Calculated properties

diamond cubic elemental silicon by B3LYP => theoretical bandgap energy 1.88 eV; vs experimental value: band gap 1.11 eV (indirect)
La2BiO2 (space group I4/mmm) by r2SCAN => density of states within about 0.4 eV of the Fermi energy 0.155 states/eV per atom
Si3C (space group P3m1), P atom occupying a C lattice site, 1 of 9 replaced by LDA (remark: doubtful: it includes the strain energy of another functional's geometry) => ΔE_sub -0.68 eV
rock-salt yttrium(III) phosphide (space group Fm-3m), La atom occupying an Y lattice site, 1 of 16 replaced by PBEsol => ΔE_sub 0.47 eV
CoNi (space group Fd-3m), (001) surface, 3.5 Å film by PBEsol => net spin moment 1.29 μB/atom
MgZn2O3 (space group Cmc21), Ga substituting for Zn (site 2 of 2), 1 in 8 by PBE => theoretical max. energy gap near EF 1.380 eV, theoretical energy separation between the highest filled and lowest empty states 0.000 eV; vs experimental value: MgZn2O3 (alloy, P63mc): band gap 3.99 eV (film, optical transmission)
In2Ga2P3As (space group R3m) by PBEsol => a 4.035 Å, c-axis lattice parameter 39.77 Å
CuZnSn (space group Fmmm) by PBE => a 5.254 Å, length of lattice vector b 8.982 Å, c-axis lattice parameter 9.646 Å, calculated density 7.227 g/cm³, mean NN distance 2.689 Å, minimum interatomic distance 2.610 Å
Pb6S5Se (space group P2/m), Ge atom occupying a Pb lattice site (site 1 of 4), 1 of 12 replaced by mBJ => theoretical max. energy gap near EF 1.099 eV, theoretical energy separation between the highest filled and lowest empty states 1.099 eV
BaCaMoWO8 (space group I-4) by PBE (remark: doubtful: it includes the strain energy of another functional's geometry) => energy of mixing ΔE_mix (reference states: BaCaW2O8 and BaCaMo2O8, both in space group I-4) -0.389 meV/atom
CdZnSe2 (space group P3m1), (11-20) surface, 8.1 Å film by MACE-MPA-0 (machine-learned potential) => specific surface energy 0.22 J m⁻²
AlGaN2 (space group P3m1), neutral Ga on the Al site (site 1 of 2), relative to the pure elements, supercell of 32 atoms by SevenNet-l3i5 (machine-learned potential) => defect formation energy 1.88 eV
Al4P2AsSb (space group P1), neutral As on the P site (site 2 of 2), relative to the pure elements, supercell of 32 atoms by MACE-MPA-0 (machine-learned potential) => defect formation energy 0.19 eV
WC-type tungsten mononitride (11-20), 10.0 Å thick film by PBEsol => electron work function 4.56 eV; vs experimental value: WN (phase not stated): work function 5 eV
Ge2PBr (space group Pmn2_1), ultrathin sheet, 1L by rev-vdW-DF2 => electron affinity (EA) 4.46 eV
Zr2Ga (space group I4/mcm), neutral interstitial O, 24-atom supercell by r2SCAN => displacement d_max of the most displaced host atom 0.108 Å
GeBi2Te4, neutral Ge on the Bi site (site 1 of 2) in a sheet, 28-atom supercell by LDA (remark: doubtful) => cell spin magnetic moment 0.000 Bohr magnetons, maximum spin magnetic moment on a single atom 0.000 Bohr magnetons
InVC2 (space group R3m), (11-20) surface, 5.1 Å film by PBEsol => mean NN distance 1.907 Å, film thickness measured between the outermost atomic centers 3.632 Å, minimum interatomic distance 1.771 Å
disodium molybdate (space group I4_1/amd), Li atom occupying a Na lattice site, 1 of 8 replaced by r2SCAN => ΔE_sub -0.05 eV
CoPd3 (space group Pm-3m), (111) surface, 4.5 Å film by AM05 (remark: doubtful: it includes the strain energy of another functional's geometry) => specific surface energy 1.78 J m⁻²
K2Ag2SiGeO6 (space group C2) by SevenNet-l3i5 (machine-learned potential) => formation energy per atom -1.54 eV/atom
Pb5SnSe6 (space group C2/m), (010) surface, 19.3 Å film by PBE+rVV10L => electron work function 4.12 eV
WMoN (11-20) (space group R3m), 7.2 Å thick film by PBEsol => density of states within about 0.2 eV of the Fermi energy 0.802 states/eV per atom
dibasic lead sulfate (Pb3SO6) (space group P2_1/m) by rev-vdW-DF2 => formation energy per atom -1.48 eV/atom; vs experimental value: formation enthalpy -1373.1 kJ/mol (298 K)
Mo3WO12 (space group Im-3m) by PBE => maximum zone-centre vibrational frequency of the computational cell 971.2 1/cm
Na3Cl2Br (space group P-6m2) by HSE06 => theoretical smallest valence-to-conduction band gap at the same k-point 5.116 eV
ScSbSeTe2, ultrathin sheet by PBE => a 4.131 Å, mean NN distance 2.903 Å, out-of-plane distance between the outermost atoms 6.886 Å, mean interatomic distance between antimony and its 6 nearest neighbouring atoms 3.014 Å
Zn2SSe (space group Pmc21), (010) surface, 6.8 Å film by HSE06@PBE => theoretical smallest valence-to-conduction band gap at the same k-point 2.806 eV
Mn4Cu (10-11) (space group R-3m), 8.5 Å thick film by r2SCAN (remark: doubtful: it includes the strain energy of another functional's geometry) => specific surface energy 3.12 J m⁻²
MgCd4Te5 (space group I-4m2) by PBEsol => compression modulus 40 GPa
wurtzite gallium mononitride (space group P6_3mc), P atom occupying a N lattice site, 1 of 18 replaced by PBEsol => a 3.216 Å, c-axis lattice parameter 5.248 Å, average of the 4 shortest interatomic distances from the doping site 2.207 Å, relative change in mean atomic volume 3.457 %
Ga5AlN5P (space group R3), neutral vacancy on the N sublattice (site 1 of 3), 24-atom supercell by PBEsol (remark: doubtful) => cell spin magnetic moment 0.054 Bohr magnetons, maximum spin magnetic moment on a single atom 0.006 Bohr magnetons